First-principles data

Within MS2, a Se-on-P substitution (Se_P) (site 2 of 2) in BNa₃P₂ (P2₁/c) (sublattice concentration 1/8) (remark: doubtful: it includes the strain energy of another functional's geometry) is found to have a substitution energy of 0.57 eV.
Within DFT-PBE, an Au-on-Pt substitution (Au_Pt) in niggliite (PtSn) (sublattice concentration 1/16) is found to have a density of states within about 0.4 eV of the Fermi level of 0.365 states/eV per atom.
The (111) facet of fluorite-type strontium fluoride (13.5 Å slab) was studied in rSCAN, where its electron affinity equals 1.08 eV.
A W-on-vanadium substitution (W_V) (5-fold site) in AlC₂V (P3m1) (+2% biaxial strain in the (0001) plane (indexed on the ordered cell), 1 in 8) was studied in DFT-PBE (remark: doubtful: it includes the strain energy of another functional's geometry), where its substitution energy equals 0.31 eV.
CoTi (Pm-3m) was studied in DFT-r2SCAN, where its bulk modulus equals 160 GPa. In the lab, it shows a bulk modulus of 154 GPa.
The (110) facet of cubic sodium bismuthide (10.7 Å slab) was studied in DFT-PBEsol, where its surface energy equals 0.35 J/m².
C₅Hf₂NbTi₂ (R3m) was studied in PET-OMAD-S (machine-learned potential), where its formation energy equals -0.90 eV per atom.
Within DFT-PBEsol, stannic oxide (P3₁21) is found to have a lattice constant a of 5.227 Å, a lattice constant c of 6.258 Å, a density of 5.071 g/cm³, a mean distance to the nearest neighbour of 1.957 Å and a shortest distance between two atoms of 1.957 Å. Measurements on SnO2 (tetragonal, P42/mnm) find a density of 6950 kg/m³ (293 K).